Computed values

* rhombohedral ScYO3 (R3c), at the lattice parameters of YLuO3: MACE-MPA-0 (machine-learned potential) lowest zone-center optical phonon frequency (negative if imaginary) 135.7 cm^-1
* rhombohedral CsICl2 (R-3m), +4.5% shear, axes [0001] and [1-100]: DFT-PBEsol lowest zone-center optical phonon frequency (negative if imaginary) 40.47 cm^-1
* InGaN2 (P-4m2): DFT (LDA) lowest zone-center optical phonon frequency (negative if imaginary) 143.9 cm^-1
* tetragonal Hg2SeS (P-4m2), -3.6% (100) biaxial strain: Stillinger-Weber (force field) lowest zone-center optical phonon frequency (negative if imaginary) 66.17 cm^-1
* trigonal GaInCu2O4 (P-3m1): DFT-PBE lowest zone-center optical phonon frequency (negative if imaginary) 44.00 cm^-1
* tetragonal PtW (P4/nmm): DFT (LDA) lowest zone-center optical phonon frequency (negative if imaginary) 51.73 cm^-1
* tetragonal PbSnGe2 (P-4m2): PET-OMat-S (machine-learned potential) lowest zone-center optical phonon frequency (negative if imaginary) 35.57 cm^-1
* ThGeO4 (I41/amd), -3% uniaxial strain along [100]: DFT-r2SCAN lowest zone-center optical phonon frequency (negative if imaginary) 84.10 cm^-1, ⟨ε∞⟩ 3.737, directionally averaged long-wavelength refractive index 1.933 [measured: unstrained ThGeO4 (I41/amd): refractive index = 1.954 (at 589 nm, along c, polarizing microscope)]
* Mg2Cd2TeSe3 (R3m): PET-OMat-S (machine-learned potential) lowest zone-center optical phonon frequency (negative if imaginary) 27.40 cm^-1
* rhombohedral Ga2Cu2Pt (R3m): PET-OMat-S (machine-learned potential) lowest zone-center optical phonon frequency (negative if imaginary) 44.57 cm^-1
* tetragonal AlIn6As7 (I-4m2): PET-OMAD-S (machine-learned potential) lowest zone-center optical phonon frequency (negative if imaginary) 34.53 cm^-1
* tetragonal GaZn2Zr (P4/mmm): MACE-MPA-0 (machine-learned potential) lowest zone-center optical phonon frequency (negative if imaginary) 109.5 cm^-1
* CuCdZn2O4 (Pm): MACE-MPA-0 (machine-learned potential) lowest zone-center optical phonon frequency (negative if imaginary) 62.01 cm^-1
* trigonal Ga2InSb3 (P3m1): DFT-PBEsol lowest zone-center optical phonon frequency (negative if imaginary) 31.14 cm^-1
* trigonal SnRb2F6 (P-3m1): DFT-PBE lowest zone-center optical phonon frequency (negative if imaginary) 30.60 cm^-1, ⟨ε∞⟩ 2.103, directionally averaged long-wavelength refractive index 1.450, birefringence (ne − no) -0.015
* orthorhombic ZnCdSeTe (Pmm2): DFT-r2SCAN lowest zone-center optical phonon frequency (negative if imaginary) 49.15 cm^-1
* hexagonal AuCaAs (P6_3/mmc): vdW-DF-cx lowest zone-center optical phonon frequency (negative if imaginary) -49.90 cm^-1
* GeTe, sheet: DFT-PBE lowest zone-center optical phonon frequency (negative if imaginary) 57.80 cm^-1
* trigonal MgCdSSe (P3m1): MACE-MPA-0 (machine-learned potential) lowest zone-center optical phonon frequency (negative if imaginary) 58.99 cm^-1
* monoclinic WTiGe2Si2 (C2): SevenNet-l3i5 (machine-learned potential) lowest zone-center optical phonon frequency (negative if imaginary) 111.4 cm^-1
* tetragonal SnGe2S3 (P4/mmm): MACE-MPA-0 (machine-learned potential) lowest zone-center optical phonon frequency (negative if imaginary) -121.7 cm^-1
* trigonal InLiTe2 (P3m1): DFT-PBEsol lowest zone-center optical phonon frequency (negative if imaginary) 34.14 cm^-1
* B1 ScN, +2.4% [110] uniaxial strain: DFT-PBE lowest zone-center optical phonon frequency (negative if imaginary) 245.5 cm^-1
* CuPt-ordered GaInP2 (R3m), at a pressure of 1.5 GPa: DFT-PBEsol lowest zone-center optical phonon frequency (negative if imaginary) 60.05 cm^-1